When TaTiNb2C2 (space group P3m1) is calculated with PBE, the lattice constant a is 3.111 Å and the lattice constant c is 19.82 Å.
We ran PBEsol on Re_W in CoWP (space group Pnma) (site fraction 1/8) and found that its density of states within about 0.4 eV of the Fermi level is 0.627 states/eV per atom.
We ran SCAN on Nb4CN3 (space group Cm) and found that its density of states within about 0.4 eV of the Fermi level is 0.343 states/eV per atom.
We ran PBEsol on neutral Va_C in GeSiCSn (space group P6_3mc) (32-site supercell, all Δμ = 0 relative to the elemental phases) and found that its defect formation energy is -0.29 eV.
We ran LDA on a slab cut parallel to the (11-20) plane of CoPt (approximately 8 Å thick, {110} in cubic notation, with iridium replacing the outermost cobalt) and found that its net moment is 0.78 μB/atom.
We ran PBEsol on the (11-20) face of LiSbO3 (lithium antimonate) (space group R-3) (thickness t = 10.4 Å) and found that its electron affinity is 5.08 eV.
We ran LAK on neutral Va_Sb (site 1 of 2) in In5P2AsSb2 (space group Cm) (30-site supercell, all Δμ = 0 relative to the elemental phases) (remark: doubtful: it includes the strain energy of another functional's geometry) and found that its defect formation energy is 1.39 eV.
We ran PBEsol on TaW2C3(11-20) surface (space group P-6m2) (thickness t = 5.9 Å) and found that its density of states within about 0.2 eV of the Fermi level is 0.584 states/eV per atom.
We ran PBEsol on NiCuAl (space group I4mm) and found that its lattice constant a is 2.904 Å and its lattice constant c is 8.333 Å.
When the (11-20) surface of Cs6O2ICl (space group P-6m2) (8.1 Å film) is calculated with PBE, the electron affinity is 1.17 eV.
We ran r2SCAN on a two-dimensional (2D) nanosheet of MnPtSe3S (remark: doubtful) and found that its electron affinity is 5.33 eV.
When the (100) surface of Ni3Fe (space group I4/mmm) (3.5 Å film) is calculated with MACE-MPA-0 (machine-learned potential), the surface energy is 2.15 J/m2.
When a two-dimensional (2D) nanosheet of orthorhombic tin monosulfide (space group Pnma) (2L) is calculated with r2SCAN, the ionization energy is 4.51 eV. Measurements on SnS (Pnma) find an ionisation energy of 4.71 eV (single crystal, 300 K, XPS).
When YSeH(11-20) surface (space group P-6m2) (thickness t = 7.6 Å) is calculated with PW91, the ionization energy is 5.08 eV.
We ran PBE0@PBE on a slab cut parallel to the (100) plane of YPO4 (yttrium phosphate) (thickness ~10 Å, S replacing the outermost O atoms) and found that its computed band gap is 4.80 eV.
When the (1 1 1) face of Ag (silver) (thickness t = 18.7 Å) is calculated with SevenNet-0 (machine-learned potential), the surface energy is 0.73 J/m2. Experimentally, Ag (Fm-3m) has a mean surface energy of 1.14 J/m².
When a slab cut parallel to the (10-10) plane of Sr (strontium) (around 7 Å in thickness) is calculated with HSE03, the computed band gap is 0.00 eV.
When a sheet of HfTe2 (space group P-3m1) (5 layers) is calculated with LDA, the cleavage energy is 0.38 J/m2.
When Sn_Al (site 4 of 6) in RuNiAl2 (space group P4mm) (16.7% Sn-doped) is calculated with PBE, the density of states within about 0.4 eV of the Fermi level is 0.479 states/eV per atom.
When Zn_Al in Ag6AlBi (space group Pmm2) (site fraction 1/4) is calculated with PBE, the density of states within about 0.4 eV of the Fermi level is 0.273 states/eV per atom.
We ran HSE06@PBE on the (110) surface of CsCl-type CsBr (space group Pm-3m) (18.0 Å film) and found that its computed smallest direct gap is 5.084 eV. Experiment gives bulk CsBr (Pm-3m) a band gap of 7.3 eV.
When the (100) surface of IrNiSi2 (space group Pmn21) (5.2 Å film) is calculated with PBE, the work function is 4.80 eV.
When the (110) surface of MgO (space group Fm-3m) (8.9 Å film) is calculated with PBE (remark: doubtful: it includes the strain energy of another functional's geometry), the surface energy is 2.16 J/m2. In experiments on MgO (Fm-3m), the surface energy is 1.2 J/m² (298 K).
When Ta3Nb2C5 (space group Immm) is calculated with optB88-vdW (remark: doubtful), the density of states within about 0.4 eV of the Fermi level is 0.334 states/eV per atom.
When Ge_Bi in cubic sodium bismuthide (site fraction 1/8) is calculated with PBE+D3, the substitution energy is 1.68 eV.
When a slab cut parallel to the (0001) plane of NbSi2 (niobium disilicide) (thickness ~13 Å, Mo replacing the outermost Nb atoms) is calculated with vdW-DF2, the density of states within about 0.2 eV of the Fermi level is 0.534 states/eV per atom.
When neutral S_W (next to 3 S and 3 Te) in ordered WS1.5Te0.5 (space group P3m1) (24-site supercell, all Δμ = 0 relative to the elemental phases) is calculated with LDA (remark: doubtful: it includes the strain energy of another functional's geometry), the defect formation energy is 3.78 eV.
We ran PBEsol on Lu4SO5 (space group C2) and found that its static permittivity is 18.0.
When Cs3SrPb2Cl9 (space group P-3m1) is calculated with r2SCAN, the energy of formation is -2.05 eV/atom.
When paraelectric lithium niobate is calculated with WC, the computed band gap is 2.41 eV. Measurements on LiNbO3 (trigonal, R3c) find a band gap of 4.0 eV.
When neutral Sb_P in Al3InPAs2Sb (space group Amm2) (32-atom simulation cell) is calculated with r2SCAN+D4, the density of states within about 0.4 eV of the Fermi level is 0.346 states/eV per atom.
We ran PBEsol on a neutral Ti vacancy (site 1 of 3) in Ti8Si7Ge (space group C2/m) (32-atom cell) and found that its mean outward shift of the defect site's first shell of neighbours is -0.054 Å and its largest shift of a host atom is 0.170 Å.